First-principles data

According to a photodiode's simulation (drift-diffusion, with HSE06's gap and AMSET on r2SCAN's bands), SiTeS [P21/c] has a photodetector bandwidth of 3.85 GHz, a bandwidth-efficiency product of 3.85 GHz, a saturation photocurrent per unit area of 142.7 A/cm² and a QE at 355 nm of 100 %.
At the r2SCAN+rVV10 level, ZnPbBiSb [R3m] shows a density of 7.42 g/cm³, an energy above the convex hull of competing phases of 129 meV/atom, a cohesive energy per atom of 2.43 eV/atom and a density of states at the Fermi energy of 0.19 per eV per atom.
According to r2SCAN meta-GGA, LaMnSbO6 [Pna21] has a B0 of 176 GPa.
At the HSE06+D3 level, rock-salt calcium sulphide shows a computed bandgap of 3.29 eV. In experiments on CaS (Fm-3m), the band gap is 4.4 eV.
At the r2SCAN meta-GGA level, Ga3SiCN3 [Pm] shows a density of 5.48 g/cm³, an energy above the convex hull of competing phases of 52 meV/atom and a cohesive energy per atom of 4.99 eV/atom.
At the HSE06 hybrid DFT level, ErAgTe2 [P-421m] (temperature: 300) shows a lattice thermal conductivity along the most conductive direction at room temperature from the Boltzmann transport equation with HSE06 of 1.23 W/mK, a HSE06-BTE average κ_lat at room temperature with no isotope scattering of 1.23 W/mK, a relative weight of the four-phonon channel in the scattering of phonons that carry heat, from HSE06-based Boltzmann transport at room temperature of 11.0 %, a mean free path above which phonons carry half of the heat at room temperature (Boltzmann transport, HSE06) of 32.2 nm, a 300 K lattice thermal conductivity (LTC) along a from the Peierls–Boltzmann equation using HSE06 of 1.23 W/mK and a lattice thermal conductivity along the b axis at room temperature from the Boltzmann transport equation with HSE06 of 1.23 W/mK.
At the r2SCAN meta-GGA level, Bi3Mo2AsO12 [P1] shows an enthalpy of formation of -1.71 eV/atom.
According to HSE06 hybrid DFT, Lu2ZnSe4 [Fd-3m] has a computed bandgap of 1.11 eV.
According to HSE06 hybrid DFT, Cd2OSe [I-42d] has a computed lowest direct bandgap of 0.84 eV.
According to HSE06 hybrid DFT, In6Se7 [P21/m] has a computed bandgap of 0.42 eV. Experimentally, it has a band gap of 0.73 eV (300 K, microtransmittance).
At the HSE06 hybrid DFT level, HgInPSe [R3m] shows a lattice thermal conductivity along the most conductive direction at room temperature from the Boltzmann transport equation with HSE06 of 3.42 W/mK.
At the derived from AMSET without the carriers' screening of phonons (r2SCAN's bands fitted to HSE06's, with spin-orbit coupling), and from the phonons' Boltzmann equation (r2SCAN+rVV10) level, Cs2RbAg3P2 [R-3m] shows a dimensionless figure of merit at 600 K, optimized over hole concentration, with the phonon thermal conductivity scaled from 300 K of 0.6.